First-principles data

Cr2O3 (No. 167) was studied in PBEsol (remark: doubtful), where its orientationally averaged effective hole mass (harmonic average) equals 2.522 mₑ.

Within PBE, ScGeSbTe4 (I-4m2) (+1.5% biaxial strain in the (001) plane) is found to have a mean atomic volume of 32 Å³/atom.

Within PBE, In2GaPAs2 (No. 44) (+1.5% (100) biaxial strain) is found to have a strain energy of 4.217 meV per atom and a mean in-plane normal stress in the tension-positive convention of 1.699 GPa.

Within PBEsol, HfZrTiN3 (No. 156) (-3% (0001) biaxial strain) is found to have an out-of-plane strain ε_⊥ for the (0001) orientation of 2.577 %.

Nb2VRe (No. 10) (-1% [010] uniaxial strain) was studied in PET-OMat-S (machine-learned potential), where its strain energy equals 0.736 meV per atom and its axial stress under uniaxial loading (tensile positive) equals -1.511 GPa.

Within PW91, ordered W0.5Mo0.5Te2 (No. 187) (remark: doubtful) is found to have an orientationally averaged effective hole mass (harmonic average) of 0.549 mₑ.

WTeS6 (P4/mmm) was studied in PET-MAD-S 1.6 (machine-learned potential), where its elastic modulus C44 equals 3.48 GPa.

Within PBEsol, FeNiB2 (No. 31) is found to have an a-axis length of 3.071 Å, a lattice constant b of 5.095 Å, a c-axis lattice parameter of 3.931 Å, a volumetric mass density of 7.351 g/cm3 and a mean distance to the closest neighbouring atom of 1.959 Å.

Fe3Sn (Fm-3m) was studied in r2SCAN+rVV10, where its electronic DOS in a window of about ±0.2 eV centered on the Fermi energy equals 0.802 states/eV per atom, its average Fermi velocity equals 3.585 10⁵ m/s, its spin polarisation in the vicinity of the Fermi level equals -57.65 % and its largest local magnetic moment (spin contribution) equals 2.721 Bohr magnetons. Measurements on Fe3Sn (P63/mmc) find an ordered moment of 2.27 μB (single crystal, for Fe, 2 K, SQUID saturation magnetisation per Fe).

Within LDA, MgSe2 (No. 139) (remark: without LO-TO splitting) is found to have a maximum zone-center phonon frequency (no LO-TO splitting) of 181 1/cm.

Within PBE, GeSiN2O (No. 4) (biaxially strained by +2.25% in the (100) plane, cell otherwise fixed) is found to have an orientationally averaged effective hole mass (harmonic average) of 4.679 mₑ and a mean in-plane normal stress in the tension-positive convention of 5.833 GPa.

TiSi (Fm-3m) was studied in r²SCAN, where its electronic DOS in a window of about ±0.2 eV centered on the Fermi energy equals 0.244 states/eV per atom and its average Fermi velocity equals 3.715 10⁵ m/s.

Within GFN1-xTB (tight binding), ordered InP0.8As0.2 (No. 82) (under 2 GPa) is found to have a mean atomic volume of 26 Å³/atom.

Na4Ca2CS2 (P4/mmm) was studied in PET-OMat-S (machine-learned potential), where its lowest optical phonon frequency at Γ (imaginary shown as negative) equals -95.85 1/cm.

ZrNBr (Pmmn) (on the lattice of ZrNI) was studied in PBE0@PBE, where its calculated bandgap energy equals 3.7 eV.

FeSe (No. 67) (-1.2% (001) biaxial strain) was studied in LAK (remark: doubtful: so small a gap may close between the k-points), where its calculated bandgap energy equals 0.0 eV.